{"compound": "wurtzite gallium arsenide", "space_group": "P6_3mc, hexagonal", "method": "r2SCAN+rVV10", "volume per atom [Å3/atom]": 22.5, "experiment": "GaAs (F-43m): volume = 22.59 Å³/atom (diffraction)"}
{"compound": "NaBa2N", "space_group": "R3m", "system": "(01-15) surface", "method": "r2SCAN meta-GGA", "surface energy γ [J m-2]": 0.22}
{"compound": "FeGa3", "space_group": "P42/mnm", "system": "(212) surface, no spin", "method": "r2SCAN meta-GGA", "remark": "may be polar", "surface energy γ [J m-2]": 1.52}
{"compound": "LaMo2Si2C", "space_group": "P4/mmm, tetragonal", "method": "r2SCAN meta-GGA", "magnetization M [Bohr magnetons per atom]": 0.00}
{"compound": "Ag2CuAsSe4", "space_group": "I-4, tetragonal", "method": "HSE06 hybrid DFT", "calculated direct gap Eg^dir [eV]": 0.41, "calculated E_gap with SO coupling [eV]": 0.35}
{"compound": "Zr2Rh6B", "space_group": "Fm-3m", "method": "the RPA on formation and cohesion (on r2SCAN's orbitals)", "cohesive energy in the random-phase approximation [eV per atom]": 6.55}
{"compound": "Cd2Sn2Sb3N", "space_group": "C2, monoclinic", "method": "r2SCAN meta-GGA", "magnetization M [Bohr magnetons per atom]": 0.00}
{"compound": "Ba2Ru3O10", "space_group": "C2/m, monoclinic", "method": "r2SCAN+DMFT at 600 K", "share of the density of states projected onto magnetic ions at the poorer gap edge in dynamical mean-field theory (0 if there is no gap or a wide band sets it) [%]": 0.00}
{"compound": "CaAl2O(BO3)2", "space_group": "R-3c, rhombohedral", "method": "r2SCAN meta-GGA", "elastic shear modulus [GPa]": 40, "Young's modulus [GPa]": 106}
{"compound": "AgZn2GaSe4(102) surface", "space_group": "I-42m, tetragonal", "method": "r2SCAN meta-GGA", "ionisation energy [eV]": 5.82}
{"compound": "Pt5ZnGa2", "space_group": "Cmmm, orthorhombic", "method": "r2SCAN meta-GGA", "E_form [eV per atom]": -0.59}
{"compound": "CuPN2", "space_group": "I-42d", "system": "(112) surface", "method": "r2SCAN meta-GGA", "remark": "may be polar", "surface energy γ [J m-2]": 1.63}
{"compound": "SrAu3Si", "space_group": "P4/nmm, tetragonal", "method": "r2SCAN meta-GGA", "E_form [eV per atom]": -0.61}
{"compound": "MnNb2O6 (manganese niobate)", "space_group": "Pbcn, orthorhombic", "method": "r2SCAN+DMFT at 600 K, paramagnetic", "largest unscreened (instantaneous) local moment along one axis within DMFT [Bohr magnetons]": 4.79, "largest screened local moment along one axis from paramagnetic DMFT [Bohr magnetons]": 4.76, "paramagnetic bandgap Eg calculated with DMFT [eV]": 2.23}
{"compound": "Ruddlesden-Popper SrLa2Al2O7", "space_group": "I4/mmm", "method": "HSE06 hybrid DFT", "HSE06 Young's modulus [GPa]": 250, "elastic shear modulus [GPa]": 99, "bulk modulus [GPa]": 177, "Debye characteristic temperature [K]": 581, "experiment": "shear modulus = 100 GPa, bulk modulus = 137 GPa, Debye temperature = 586 K (polycrystal, 88.1% dense, from elastic constants, ultrasonic sound velocities)"}
{"compound": "Fe8Pt(110) surface", "space_group": "I4/mmm, tetragonal", "method": "r2SCAN meta-GGA", "surface energy γ [J m-2]": 2.36}
{"compound": "Ag2CdSnTe4", "space_group": "I-42m, tetragonal", "method": "r2SCAN+rVV10", "magnetization M [Bohr magnetons per atom]": 0.00}
{"compound": "K2ZnTe2", "space_group": "Ibam, orthorhombic", "method": "r2SCAN+rVV10", "calculated energy gap [eV]": 2.33, "experiment": "band gap = 3.0 eV (powder, optical)"}
{"compound": "BaSr7MnTi7O24", "space_group": "R3m", "method": "r2SCAN meta-GGA", "density [g/cm^3]": 5.31, "energy relative to competing phases [meV/atom]": 8, "cohesive energy (E_coh) [eV per atom]": 6.31}
{"compound": "ScMn6GaGe5(0001) surface", "space_group": "P-6m2, hexagonal", "method": "r2SCAN meta-GGA", "surface energy γ [J m-2]": 1.48}
{"compound": "anti-Ruddlesden-Popper Ba4Sb2O", "space_group": "I4/mmm, tetragonal", "method": "HSE06 hybrid DFT", "calculated direct gap Eg^dir [eV]": 1.16, "calculated E_gap with SO coupling [eV]": 0.95}
{"compound": "ordered Hg0.25Zn0.75Te", "space_group": "Pmn2_1, orthorhombic", "method": "r2SCAN meta-GGA", "magnetization M [Bohr magnetons per atom]": 0.00}
{"compound": "Cd2SnO4 (cadmium stannate)", "space_group": "Pbam, orthorhombic", "method": "HSE06 hybrid DFT", "calculated energy gap [eV]": 2.05}
{"compound": "AlSiP3", "space_group": "Pnma", "method": "DD-r2SCANH", "calculated energy gap [eV]": 0.88}